r2SCAN gives CdZn5S5Se in P3m1, #156 (remark: without LO-TO splitting) a highest-frequency Γ mode without LO–TO splitting of 344 cm-1.
PBEsol gives Rh7Ga in Fm-3m, #225 (remark: without LO-TO splitting) a highest-frequency Γ mode without LO–TO splitting of 270 cm-1.
PBEsol gives Ag2LaPtGa in I4mm, #107 (remark: without LO-TO splitting) a highest-frequency Γ mode without LO–TO splitting of 229 cm-1.
MACE-MPA-0 (machine-learned potential) predicts that Pd2Tl3 in P-3m1, #164 (remark: without LO-TO splitting) has a highest-frequency Γ mode without LO–TO splitting of 130 cm-1.
HSE06 predicts that FrK2F3 in P-3m1, #164 (under uniaxial strain of +1.2% in the [0001] direction) (remark: without LO-TO splitting) has a highest-frequency Γ mode without LO–TO splitting of 264 cm-1.
PBEsol gives CdSn2As2 in R-3m, #166 (sheared by +4.5% between the [11-20] and [1-100] axes) (remark: without LO-TO splitting) a highest-frequency Γ mode without LO–TO splitting of 178 cm-1.
r2SCAN gives BaCu3O4 in Cmmm, #65 (remark: without LO-TO splitting) a highest-frequency Γ mode without LO–TO splitting of 593 cm-1.
SevenNet-l3i5 (machine-learned potential) gives Mg2ScZn6 in P6/mmm (remark: without LO-TO splitting) a highest-frequency Γ mode without LO–TO splitting of 189 cm-1.
PET-OMat-S (machine-learned potential) gives Mn3CdN in Pm-3m, #221 (remark: not the ground state; without LO-TO splitting) a highest-frequency Γ mode without LO–TO splitting of 506 cm-1.
HISS gives LiIBr2 in P63/mmc (remark: without LO-TO splitting) a highest-frequency Γ mode without LO–TO splitting of 265 cm-1.
PET-OMat-S (machine-learned potential) gives RuGeSi in P-62m, #189 (remark: without LO-TO splitting) a highest-frequency Γ mode without LO–TO splitting of 375 cm-1.
PET-OMat-S (machine-learned potential) predicts that Ge7C in Amm2 (remark: without LO-TO splitting) has a highest-frequency Γ mode without LO–TO splitting of 520 cm-1.
Measurements on unstrained SiO2 (P42/mnm) find a highest zone-centre phonon of 966.2 cm⁻¹ (Raman). r2SCAN predicts that SiO2 in C222_1, #20 (under uniaxial strain of +4.5% in the [001] direction) (remark: doubtful: the cell's symmetry or starting geometry may have kept it from a lower structure; without LO-TO splitting) has a highest-frequency Γ mode without LO–TO splitting of 1266 cm-1.
HSE06 predicts that Cu2In in Cmcm (+1% biaxial strain in the (001) plane) (remark: without LO-TO splitting) has a highest-frequency Γ mode without LO–TO splitting of 206 cm-1.
r2SCAN predicts that Pb4GeSe3Te2 in R3m, #160 (lattice parameters set to Pb4SnSe3Te2 values) (remark: doubtful: the cells may differ in a second way, such as a distortion that only some of them made, so their differences needn't come from the stated change; without LO-TO splitting) has a highest-frequency Γ mode without LO–TO splitting of 149 cm-1.
PET-OMAD-S (machine-learned potential) predicts that BaCu2As2 in P4/nmm, #129 (remark: without LO-TO splitting) has a highest-frequency Γ mode without LO–TO splitting of 189 cm-1.